{"compound": "Ga4B2As5Sb", "space_group": "No. 156", "system": "As-site Sn (site 4 of 5), 20% Sn", "method": "r2SCAN", "lattice constant a [Å]": 3.865, "lattice constant c [Å]": 19.83, "mean distance from the doped site to its 4 nearest neighbours [Å]": 2.623, "change in volume per atom [%]": 3.460}
{"compound": "NbHf2VC4", "space_group": "No. 2", "system": "C-site B (next to 3 Hf, 1 Nb and 2 V), 1 in 16", "method": "r2SCAN", "lattice constant a [Å]": 3.178, "lattice constant b [Å]": 5.494, "lattice constant c [Å]": 5.505, "mean distance from the doped site to its 6 nearest neighbours [Å]": 2.273, "change in volume per atom [%]": 0.560}
{"compound": "FeNiPt5", "space_group": "Imm2", "method": "EAM (force field)", "volume [Å³ per atom]": 13.7}
{"compound": "ZnCu2CaBa2O6", "space_group": "No. 123", "method": "HSE06", "remark": "doubtful: it includes the strain energy of another functional's geometry", "energy of formation [eV per atom]": -1.76}
{"compound": "MnMgRb2F6", "space_group": "No. 123", "method": "RS-DDH", "remark": "not the ground state", "net moment [μB per atom]": 0.50}
{"compound": "SnZr3Te8", "space_group": "No. 186", "system": "neutral Zr self-interstitial, 24-atom cell, from the pure elements", "method": "r2SCAN", "remark": "doubtful: it includes the strain energy of another functional's geometry", "defect formation energy [eV]": -2.74}
{"compound": "stannite-type HgCu2SiTe4", "system": "Te-site Cl, 1 in 16", "method": "HSE06", "remark": "doubtful: it includes the strain energy of another functional's geometry", "substitution energy [eV]": 0.54}
{"compound": "rocksalt PbPo(001) surface", "system": "13.1 Å film", "method": "PBEsol", "calculated band gap [eV]": 0.69}
{"compound": "Co5Rh4(100) surface", "space_group": "No. 139", "system": "7.7 Å film", "method": "PBEsol", "calculated band gap [eV]": 0.00}
{"compound": "LaZrPd2", "system": "(110) film, about 7 Å thick (on the ordered crystal's own axes), with Lu for the outermost La", "method": "PBEsol", "mean distance to the nearest neighbour [Å]": 2.804, "height between the outermost atoms [Å]": 4.877, "distance from a replaced site to the nearest atom of the rest of the film [Å]": 3.161}
{"compound": "AgCd2GaSe4", "space_group": "Fmm2", "experiment": "AgCd2GaSe4 (orthorhombic wurtzite superstructure): density = 5.763 g/cm³ (calculated from lattice parameters)", "method": "HSE06", "lattice constant a [Å]": 8.615, "lattice constant b [Å]": 8.614, "lattice constant c [Å]": 11.66, "density [g/cm³]": 5.514, "mean distance to the nearest neighbour [Å]": 2.513, "mean distance from Ga to its 4 nearest neighbours [Å]": 2.423}
{"compound": "NiSeS(001) surface", "space_group": "No. 198", "system": "14.2 Å film", "method": "HISS", "remark": "doubtful: it includes the strain energy of another functional's geometry", "surface energy [J/m²]": -0.59}
{"compound": "PtRu2Sc3", "space_group": "No. 164", "system": "Pt-site Al, 1 in 6", "method": "r2SCAN", "density of states within about 0.4 eV of the Fermi level [states/eV per atom]": 0.379}
{"compound": "Cu13Ni2", "space_group": "No. 2", "method": "HSE06", "calculated band gap [eV]": 0.00}
{"compound": "corundum-type V2O3", "experiment": "ordered moment = 1.2 μB (for V)", "method": "vdW-DF-cx", "density of states within about 0.2 eV of the Fermi level [states/eV per atom]": 0.725, "spin polarisation near the Fermi level [%]": 53.82, "largest spin moment on one atom [μB]": 1.187}
{"compound": "ScGeSe(100) surface", "space_group": "No. 129", "system": "11.0 Å film", "method": "HSE06", "remark": "doubtful: it includes the strain energy of another functional's geometry", "surface energy [J/m²]": 1.06}
{"compound": "CoRuMgSi", "space_group": "No. 216", "system": "neutral antisite Co on the Ru sublattice, 32-atom cell", "method": "r2SCAN+rVV10", "density of states within about 0.4 eV of the Fermi level [states/eV per atom]": 0.448}
{"compound": "GaLaSe2", "space_group": "No. 6", "method": "PET-MAD-S 1.6+D3(BJ) (machine-learned potential)", "bulk modulus [GPa]": 60}
{"compound": "Sc3AsTe3", "space_group": "P21/m", "method": "HSE06", "calculated band gap [eV]": 0.00}
{"compound": "AlLiSe2(110) surface", "space_group": "No. 122", "system": "4.1 Å film", "experiment": "bulk AlLiSe2 (Pna21): band gap = 3.6 eV (powder, optical band gap)", "method": "r2SCAN", "calculated band gap [eV]": 3.69}
{"compound": "Na5HCl4", "space_group": "No. 166", "method": "PBEsol+D3", "calculated smallest direct gap [eV]": 4.229}
{"compound": "chi-Co3W", "system": "Co-site Mg, 1 in 18", "method": "PBEsol+DMFT", "largest lasting moment of a d shell in the paramagnet [μB]": 0.255, "largest instantaneous moment of a d shell [μB]": 1.472}
{"compound": "ZrFe6Ge6", "space_group": "P6/mmm", "experiment": "ordered moment = 1.96 μB (for Fe, 2 K, powder neutron diffraction)", "method": "LDA", "remark": "not the ground state", "density of states within about 0.4 eV of the Fermi level [states/eV per atom]": 1.015, "spin polarisation near the Fermi level [%]": -42.75, "largest spin moment on one atom [μB]": 1.221}
{"compound": "ZnGePAs(010) surface", "space_group": "No. 9", "system": "7.8 Å film", "method": "HSE06", "electron affinity [eV]": 4.37}
{"compound": "IrTaSi", "space_group": "No. 62", "system": "neutral antisite Ta on the Ir sublattice, 24-atom cell", "method": "PBEsol", "density of states within about 0.4 eV of the Fermi level [states/eV per atom]": 0.414}
{"compound": "Ag3Y4Ca2", "space_group": "No. 38", "method": "PBEsol", "calculated band gap [eV]": 0.00}
{"compound": "GaFeMnCr", "space_group": "No. 216", "method": "r2SCAN", "density of states within about 0.4 eV of the Fermi level [states/eV per atom]": 0.686}
{"compound": "Zr2Hf3Se10", "system": "Zr-site vanadium in a sheet, 1 in 4", "method": "WC", "remark": "doubtful: the moment doesn't fit the electron count, so bands are partly filled on this k-mesh", "net spin moment of the cell [μB]": 1.625, "largest spin moment on one atom [μB]": 1.501}
{"compound": "Nb4W3Mo2", "space_group": "P-3m1", "system": "(10-10) surface, 11.7 Å film", "method": "r2SCAN", "work function [eV]": 3.95}
{"compound": "BeMg2Hg2Se3Te2", "space_group": "No. 8", "method": "HSE06", "remark": "doubtful: it includes the strain energy of another functional's geometry", "energy of mixing from Hg2Be3Se3Te2 and Hg2Mg3Se3Te2 in the Cm structure [meV/atom]": 26.63}
{"compound": "HgMg3Te3Se", "space_group": "No. 160", "method": "mBEEF", "remark": "doubtful", "mean electron mass [electron masses]": 0.18}
{"compound": "VNb7", "space_group": "No. 139", "system": "neutral vacancy on the vanadium sublattice, 32-atom cell, V-rich", "method": "PBEsol", "defect formation energy [eV]": 2.67}